RbHg₅Br₁₁ (space group C2/m) by r2SCAN+rVV10 shifted to the HSE06 gap → long-wavelength index of refraction 2.04, ion-clamped dielectric constant 4.17, RI at 589 nm 2.12, birefringence in the long-wavelength limit 0.337, birefringence at a wavelength of 589 nm 0.378, Abbe number 18
Pd₆GeBi₂ (space group Immm) by DFT (r2SCAN) → imaginary part of the dielectric constant due to interband transitions at 3 eV 11, imaginary part of the dielectric constant due to interband transitions at 5 eV 5.9
CsCuCl3 (space group P6122) by r2SCAN+rVV10 → modulus of rigidity (G) 10.6 GPa, E 27.0 GPa, Poisson's ratio ν 0.27, density 3.81 g/cc, bulk modulus (K) 19.3 GPa, universal elastic anisotropy index 0.62; vs experimental value: bulk modulus = 17 GPa (distorted hexagonal perovskite, 300 K, synchrotron powder XRD in diamond anvil cell)
LaVAs₃ (space group Pbcm) by DFT (r2SCAN) → cell volume per atom 21.0 Å³/atom
La₄Pd₂Ga₅ (space group P2/m) by DFT (r2SCAN) → DOS at E_F 0.67 per eV per atom
CaIrIn₂ (space group Cmcm) by DFT (r2SCAN) → elastic tensor component C44 36.8 GPa, elastic tensor component C55 64.7 GPa, elastic tensor component C66 31.5 GPa
Mg₂NiO₃ (space group C2/m) by r2SCAN+U → rate of change of the band gap with pressure 8.4 meV/GPa, theoretical ∂E_g/∂(ln V) -1.53 eV, theoretical logarithmic volume derivative of the minimum direct bandgap -1.47 eV, d ln M/d ln V 0.00, bulk modulus (K) 181 GPa
W₂CoP₃ (space group C2/m) by DFT (r2SCAN) → number of 5d electrons per tungsten atom in filled states 5.2, DOS-weighted average of E − E_F over occupied W 5d states -3.57 eV, number of 3d electrons per cobalt atom in filled states 7.9, DOS-weighted average of E − E_F over occupied Co 3d states -2.26 eV, number of 3p electrons per phosphorus atom in filled states 3.5, DOS-weighted average of E − E_F over occupied P 3p states -4.90 eV